SCAN+rVV10 gives Te2AsPS (space group C2/m) a formation energy of 0.04 eV per atom.
OFR2 gives Ca2Ni4AlSi3 (space group C222, orthorhombic) a density of states within about 0.4 eV of the Fermi level of 0.623 states/eV per atom.
MS-B86bl gives a (010)-cut slab of Ta5Ru (roughly 14 Å in thickness, corresponding to a {110} face of the cubic parent) a work function of 4.62 eV.
r²SCANh predicts that In substituting for Cu in Cu2O (space group Pn-3m) (1 in 32) has a computed widest gap near the Fermi level of 1.621 eV and a computed gap between filled and empty levels of 1.621 eV. Experiment gives undoped Cu2O (cuprite, Pn-3m) a band gap of 2.17 eV (single crystal, 1.2 K, optical absorption).
DFT (LDA) predicts that Bi substituting for Si (site 2 of 4) in SnSi4 (space group C2/c) (1 in 24) has a computed gap between filled and empty levels of 0.000 eV.
DFT-PBEsol predicts that Al substituting for Ni (next to 1 Co and 11 Ni) in CoNi8 (space group I4/mmm) (1 in 24) has a density of states within about 0.4 eV of the Fermi level of 1.339 states/eV per atom, a spin polarisation near the Fermi level of -61.39 %, a net spin moment of the cell of 17.34 μB and a largest spin moment on one atom of 1.770 μB.
BEEF-vdW gives In2Al4P5As (space group P3m1, trigonal) a shear modulus (Hill average) of 39.34 GPa, a Young's modulus (Hill average) of 99.63 GPa, an elastic constant C11 of 127.6 GPa and an elastic constant C12 of 48.07 GPa.
DFT-r2SCAN gives the point defect V_Ga (q = 0) (site 2 of 3) in Ga3BN2P2 (space group P3m1, trigonal) (32-atom supercell) a density of states within about 0.4 eV of the Fermi level of 0.138 states/eV per atom.
DFT-HSE06 gives the point defect Cl_O (next to 1 Be) in K2BeO2 (space group P2_1/c, monoclinic) (sublattice concentration 1/16) a computed widest gap near the Fermi level of 3.834 eV and a computed gap between filled and empty levels of 0.000 eV.
MACE-MPA-0 (machine-learned potential) predicts that the point defect V_Te (q = 0) in B1 PbTe (32-atom supercell, Te-rich conditions) (remark: doubtful) has a formation energy of 1.67 eV.
MS-B86bl predicts that the (110) Y6AsN2S2 surface (space group C2/m, monoclinic) (thickness t = 15.9 Å) has a density of states within about 0.2 eV of the Fermi level of 0.417 states/eV per atom.
EAM (force field) gives the (0001) surface of Ta5Mo2 (space group R-3m) (19.5 Å film) a surface energy of 2.77 J/m².
r²SCAN+SOC gives the point defect V_Sb (q = 0) (site 1 of 3) in Sr2PtNi3Sb4 (space group P-4m2, tetragonal) (30-atom supercell) a density of states within about 0.4 eV of the Fermi level of 0.568 states/eV per atom.
DFT-HSE06 predicts that MgCu2SnSe4 (space group P-42m, tetragonal) has a formation energy of -0.65 eV per atom.
DFT-PBEsol predicts that CoSbO4 (space group C2/c, monoclinic) has a volume of 11.9 Å³ per atom.
DFT-r2SCAN gives the point defect Ga_Si (6-fold site) in ZrNi6Si4 (space group P-6m2, hexagonal) (sublattice concentration 1/12) a lattice constant a of 6.537 Å, a lattice constant c of 3.599 Å, a mean distance from the doped site to its 6 nearest neighbours of 2.397 Å and a change in volume per atom of 0.666 %.
DFT-HSE06 predicts that the point defect Sr_Y (site 2 of 3) in monoclinic Y2O3 (sublattice concentration 1/12) has a computed widest gap near the Fermi level of 3.734 eV, a computed gap between filled and empty levels of 1.758 eV, a net spin moment of the cell of 1 μB and a largest spin moment on one atom of 0.542 μB. Experimentally, undoped Y2O3 (Ia-3) has a band gap of 5.6 eV (approximate value).
DFT-PBEsol predicts that Sr2MnS2F2 (space group P-4m2, tetragonal) has a largest spin moment on one atom of 3.811 μB.
r²SCAN+rVV10 predicts that the point defect Mo_Mn in Sc2MnGe2 (space group P4/mbm, tetragonal) (sublattice concentration 1/6) (remark: not the ground state) has a substitution energy of 0.48 eV.
DFT-HSE06 predicts that BaMgSnAs2 (space group Cmc2_1, orthorhombic) (remark: doubtful: it includes the strain energy of another functional's geometry) has a formation energy of -0.75 eV per atom.
DFT-HSE06 gives a two-dimensional structure of ScInS3 a lattice constant a of 3.853 Å, a lattice constant b of 6.512 Å and a height between the outermost atoms of 7.413 Å.
vdW-DF-cx gives the point defect As_N (site 1 of 4) in Sr2TaN3 (space group C2/c, monoclinic) (sublattice concentration 1/12) a computed widest gap near the Fermi level of 2.022 eV and a computed gap between filled and empty levels of 2.022 eV.
DFT-r2SCAN predicts that a vanadium-on-S substitution (4-fold site) in MgS2O7 (space group P-1, triclinic) (sublattice concentration 1/8) has a net spin moment of the cell of 1 μB and a largest spin moment on one atom of 0.599 μB.
PET-MAD-S 1.6 (machine-learned potential) predicts that the (010) LuBiO4 surface (space group P2/c, monoclinic) (thickness t = 10.8 Å) (remark: doubtful: the cells may differ in a second way, such as a distortion that only some of them made, so their differences needn't come from the stated change) has a surface energy of 1.20 J/m².
OFR2 predicts that the point defect Sb_Nb in Na2NbF6 (space group P4_2/mnm, tetragonal) (sublattice concentration 1/4) (remark: doubtful: it includes the strain energy of another functional's geometry) has a substitution energy of 2.23 eV.
HISS+SOC predicts that LiSiGeAs3 (space group Cc, monoclinic) has an energy of mixing from LiGe2As3 and LiSi2As3 in the Imm2 structure of -1.403 meV/atom.
DFT-PBEsol predicts that Pd substituting for Pt (9-fold site) in HfPt2NiSi4 (space group Pm) (1 in 8) has a substitution energy of 0.27 eV.
DFT-r2SCAN predicts that the point defect V_Mg (q = 0) (site 2 of 2) in CaMg6Y (space group P-6m2, hexagonal) (48-atom supercell) has a mean outward shift of the defect site's first shell of neighbours of 0.000 Å and a largest shift of a host atom of 0.384 Å.
LAK predicts that KIrTeSe (space group C2/m, monoclinic) (remark: doubtful: it includes the strain energy of another functional's geometry) has an energy of mixing from KIrTe2 and KIrSe2 in the R-3m structure of 31.89 meV/atom.
DFT-HSE06 predicts that As substituting for Ga in chalcopyrite CuGaTe2 (space group I-42d) (1 in 8) has a computed widest gap near the Fermi level of 0.993 eV and a computed gap between filled and empty levels of 0.993 eV. When undoped CuGaTe2 (chalcopyrite, I-42d) is measured, the band gap is 1.24 eV.
DFT (LDA) gives the (010) surface of Cu2SnS3 (space group Imm2) (5.7 Å film) an ionization energy of 5.40 eV. In experiments on Cu2SnS3 (Cc), the ionisation energy is 5.18 eV (powder, photoemission yield spectroscopy).
TPSS predicts that TaNbC2 (space group R-3m) has a density of states within about 0.4 eV of the Fermi level of 0.347 states/eV per atom.